DFT results

Compound; Symmetry; System; Functional; Volume [Å³ per atom]; measured
rock-salt SrSe; Fm-3m; +3% biaxial strain in the (001) plane; PET-MAD-S 1.6 (machine-learned potential); 32; unstrained SrSe (Fm-3m): volume = 30.23 Å³/atom (diffraction)
TiNb; Cmmm; +3% biaxial strain parallel to (010); DFT (PBEsol); 17; -
α-CuInSe2; -; P = 3 GPa; SevenNet-l3i5+D3(BJ) (machine-learned potential); 23; CuInSe2 (I-42d) at ambient pressure: volume = 24.24 Å³/atom (diffraction)
wurtzite InAs; -; -0.5% biaxial strain parallel to (11-20); PET-OMat-S (machine-learned potential); 30; unstrained InAs (F-43m): volume = 27.79 Å³/atom (diffraction)
Bi2Se3; Pnma; -4.5% biaxial strain parallel to (010); DFT-LDA; 26; unstrained Bi2Se3 (Pnma): volume = 28.11 Å³/atom (diffraction)
Ca3ZnO4; Pm-3m; -; MACE-MPA-0 (machine-learned potential); 13; -
LaZn2Pt3; Cmmm; -; PET-OMat-S (machine-learned potential); 19; -
cubic perovskite CsCaF3; -; -; PET-OMat-S (machine-learned potential); 19; -
In2GaAlO6; Cm; +3% biaxial strain parallel to (001); MACE-MPA-0 (machine-learned potential); 12; -
CsLiZnF4; P4/mmm; -; PBE+D3; 16; -
GeSe; Ibam; -; rev-vdW-DF2; 24; GeSe (Pnma): volume = 22.91 Å³/atom (diffraction)
CaSrTi2O6; P4/mmm; P = 6 GPa; rigid-ion Morse (force field); 11; -
beta-brass (ZnCu); -; -; PET-OMat-S (machine-learned potential); 13; volume = 12.77 Å³/atom (diffraction)
In3Ga2N5; R-3m; -; DFT (PBE); 12; -
HgO; R3m; -; DFT (PBE); 19; HgO (Imm2): volume = 16.13 Å³/atom (diffraction)
NbC; F-43m; -; DFT (PBE); 14; NbC (Fm-3m): volume = 11.16 Å³/atom (diffraction)